DFT results

Q: What does GGA-PBEsol give for Cu2Al3 (space group P-3m1, trigonal) (+2% (0001) biaxial strain)?
A: The phonon resistivity ρ_ph perpendicular to c at T = 300 K is 9.352 micro-ohm cm, the c-axis ρ_e-ph at 300 K is 11.77 micro-ohm cm, the electron-phonon coupling constant λ is 0.327 and the electron mean free path (EMFP) at 300 K is 13.88 nm.

Q: What does GGA-PBEsol give for Cu (space group Fm-3m) (-1.6% biaxial strain in the (001) plane)?
A: The phonon resistivity ρ_ph perpendicular to c at T = 300 K is 1.636 micro-ohm cm, the c-axis ρ_e-ph at 300 K is 1.627 micro-ohm cm, the electron-phonon coupling constant λ is 0.117 and the electron mean free path (EMFP) at 300 K is 41.01 nm.
Experiment gives unstrained Cu (Fm-3m) an electron–phonon coupling constant of 0.13 (average over Fermi surface). Experiment gives unstrained Cu (fcc, Fm-3m) a resistivity of 1.69 μΩ cm and a resistivity of 1.7 μΩ cm (298 K).

Q: What does r²SCAN give for rock-salt ZrN (space group Fm-3m) (-2.25% biaxial strain in the (001) plane)?
A: The phonon resistivity ρ_ph perpendicular to c at T = 300 K is 11.44 micro-ohm cm, the c-axis ρ_e-ph at 300 K is 16.62 micro-ohm cm, the electron-phonon coupling constant λ is 0.820 and the electron mean free path (EMFP) at 300 K is 5.345 nm.
In the lab, unstrained ZrN (Fm-3m) shows a resistivity of 14 μΩ cm (ceramic, 293 K, sintered body) and an electron–phonon coupling constant of 0.627 (by McMillan's formula from the critical temperature). In the lab, unstrained ZrN (rock-salt, Fm-3m) shows a resistivity of 13.6 μΩ cm (bulk, approximate).

Task: estimate the r²SCAN result for hcp Mg (under an applied pressure of 8 GPa).
Answer: phonon resistivity ρ_ph perpendicular to c at T = 300 K 3.452 micro-ohm cm, c-axis ρ_e-ph at 300 K 3.016 micro-ohm cm, electron-phonon coupling constant λ 0.175 and electron mean free path (EMFP) at 300 K 34.58 nm
Experimentally, Mg (P63/mmc) at ambient pressure has a resistivity of 4.55 μΩ cm (single crystal, in the basal plane, 298 K) and a resistivity of 3.94 μΩ cm (single crystal, along c, 300 K). Experimentally, Mg (hcp, P63/mmc) at ambient pressure has an electron–phonon coupling constant of 0.29 (tunnelling, proximity tunnel effect).